First-principles data

crystal  symmetry  system  method  remark  result  experiment
graphite (C)  P6$_3$/mmc, No. 194  atomically thin sheet, 1 layer  PW91  doubtful  work function 4.28 eV  C (P63/mmc): work function 4.8 eV (film, 7 layers, Kelvin probe force microscopy in ultra-high vacuum)
LaSi2NbO8  I-4m2  -  MACE-MPA-0 (machine-learned potential)  -  elastic constant C44 43.71 GPa; Poisson's ratio (Hill average) 0.349; longitudinal speed of sound in a polycrystal 7.080 km/s; transverse speed of sound in a polycrystal 3.413 km/s; elastic Debye temperature 495.5 K  -
β-MoSi$_2$(0001) surface  -  6.6 Å film  DFT (PBE)  doubtful: it includes the strain energy of another functional's geometry  surface energy 2.04 J/m²  -
BiITe  P3m1, No. 156  atomically thin sheet, 2 layers  r2SCAN+D3(BJ)  -  theoretical smallest direct gap 1.655 eV  bulk BiITe (P-3m1): band gap 0.38 eV